AlAsN<sub>2</sub>O (Cc), (010) surface plane, 5.8 Å slab / r²SCAN+D3(BJ)-ATM / ionization potential 6.39 eV
SiC (carborundum) (Cm), Sb-for-Si substitution (Sb<sub>Si</sub>) (site 6 of 6), substituted fraction x = 1/12 / PBEsol / lattice constant a 16.27 Å / lattice constant b 3.111 Å / lattice constant c 5.522 Å / mean distance from the doped site to its 3 nearest neighbours 2.091 Å / change in volume per atom 3.387 %
CoSBr (Pmmn) / vdW-DF-cx / calculated band gap 0.00 eV
ZrOSe (P4/nmm), (100) surface plane, 9.1 Å slab / HSE06@PBE / electron affinity 3.65 eV
molybdic oxide-II (P2<sub>1</sub>/m) / r²SCAN+rVV10 / lattice constant a 3.906 Å / lattice constant b 3.677 Å / lattice constant c 7.078 Å / β of the conventional cell 103.5 ° [lab value: a = 3.954, b = 3.687, c = 7.095 Å (on the paper's own axes)]
platinum palladium silicide Pt<sub>2</sub>Pd<sub>4</sub>Si<sub>3</sub> (Amm2) / PBE (remark: doubtful) / density of states within about 0.4 eV of the Fermi level 0.208 states/eV per atom
GaAl<sub>5</sub>N<sub>3</sub>As<sub>3</sub> (P3m1), neutral N vacancy defect (Vac<sub>N</sub>) (site 2 of 3), relative to the pure elements, supercell of 48 atoms / PET-MAD-S 1.6 (machine-learned potential) / formation energy 3.95 eV
TiN (titanium(III) nitride) (I4/mmm), F-for-N substitution (F<sub>N</sub>), (001)-oriented, in-plane biaxial strain of +0.75%, 1 of 16 sites doped / PBEsol / density of states within about 0.4 eV of the Fermi level 0.407 states/eV per atom
ThB<sub>6</sub> (thorium hexaboride) (Pm-3m), Zr-for-Th substitution (Zr<sub>Th</sub>), substituted fraction x = 1/4 / LAK / density of states within about 0.4 eV of the Fermi level 0.232 states/eV per atom
AgF<sub>2</sub> (argentic fluoride) (P2<sub>1</sub>/c), free-standing 2D crystal, 2L / PBE+D3(BJ) / mean distance to the nearest neighbour 2.092 Å / height between the outermost atoms 5.204 Å / mean spacing of the layers 3.469 Å
TaWO4 (Cmmm), Br substituting for O (next to 2 Ta and 1 W), 25% Br / r2SCAN / lattice constant c 2.873 Å / change in volume per atom 21.77 %
L21 MnCo<sub>2</sub>Si, (110) surface plane, 5.9 Å slab / PET-OMat-S (machine-learned potential) / surface energy 2.16 J/m2
Ga<sub>2</sub>S<sub>3</sub> (digallium trisulfide) (R-3c), (11-20) surface plane, 12.4 Å slab / PBE / ionization potential 6.49 eV
aluminum indium antimonide AlInSb<sub>2</sub> (P-4m2) / r²SCAN+D3(BJ) / calculated band gap 0.74 eV
Ag<sub>2</sub>Mg<sub>4</sub>Ga<sub>2</sub>Se<sub>3</sub>S<sub>5</sub> (P1) / r2SCAN / electron effective mass 0.22 m_e
Hf<sub>2</sub>CSi (Imm2) / SevenNet-0 (machine-learned potential) / lowest optical phonon at the zone centre (negative if imaginary) 106.2 cm⁻¹